Simulation summary

Formula  Space group  System  Theory  Remark  ΔHf [eV/atom]  expt.
GeSi3C3Sn  P3m1  -  PET-OMAD-S (machine-learned potential)  -  0.28  -
HfVSe4  P2/m  sheet, 1 layer  DFT (PBEsol)  doubtful: it includes the strain energy of another functional's geometry  -0.96  -
SrCa2AsBr3  P4/mmm  -  DFT (PBEsol)  -  -1.90  -
Cd2PbO4  Fd-3m  -  PBE+D3(BJ)  doubtful: it includes the strain energy of another functional's geometry  -0.95  -
Hf2Zr3TiC2N4  Amm2  -  DFT (PBE)  -  -1.49  -
monoclinic Ca2GeO4  P2_1/c  -  DFT (PBEsol)  -  -2.61  -
monoclinic SrTeO3  P2_1/m  -  r2SCAN meta-GGA  doubtful: it includes the strain energy of another functional's geometry  -2.12  -
CuSb4AlTe8  C2/m  -  SevenNet-0 (machine-learned potential)  doubtful: it includes the strain energy of another functional's geometry  -0.16  -
orthorhombic WMoS2O2  Cmmm  -  revTPSS  doubtful: it includes the strain energy of another functional's geometry  -0.96  -
LiNbO3  C2/c  -  SevenNet-0 (machine-learned potential)  -  -2.46  LiNbO3 (rhombohedral, R3c): formation enthalpy -1342 kJ/mol (powder, 298 K, oxide melt solution calorimetry with thermochemical cycle)
C49 ZrSi2  -  -  DFT (PBE)  -  -0.67  formation enthalpy -159.5 kJ/mol (orthorhombic)
cubic NbRu2Al  Fm-3m  -  DFT (PBEsol)  doubtful: it includes the strain energy of another functional's geometry  -0.62  -
monoclinic PbSn2O3  P2_1/m  -  MACE-MPA-0 (machine-learned potential)  -  -1.38  -
rhombohedral Cd2Hg2ZnTe5  R3m  -  DFT (PBEsol)  -  -0.27  -
monoclinic Hf2Nb4C5  C2  -  DFT-LDA  doubtful: it includes the strain energy of another functional's geometry  -0.80  -
cubic K4Br3Cl  Im-3m  -  PET-OMat-S (machine-learned potential)  -  -1.85  -
rhombohedral NbSiC2  R3m  -  PET-MAD-S 1.6 (machine-learned potential)  -  -0.02  -
Mg3ZnO4  Pm-3m  -  DFT (PBEsol)  -  -2.47  -
InGaSeTe  P3m1  sheet, 1 layer  MACE-MPA-0 (machine-learned potential)  doubtful: it includes the strain energy of another functional's geometry  -0.47  -
orthorhombic V4Co2Ni2Si3Ge  Fmm2  -  BLYP  doubtful: it includes the strain energy of another functional's geometry  -0.33  -
Zn8Se2Te5S  Pm  -  DFT (PBE)  -  -0.54  -
trigonal Sn2GeSeTe2  P3m1  -  PET-MAD-S 1.6 (machine-learned potential)  -  -0.23  -
monoclinic Ge2BiSb3Te8  Pm  -  rSCAN  doubtful: it includes the strain energy of another functional's geometry  -0.10  -
monoclinic YScIn2N4  Cm  -  DFT (PBEsol)  -  -0.89  -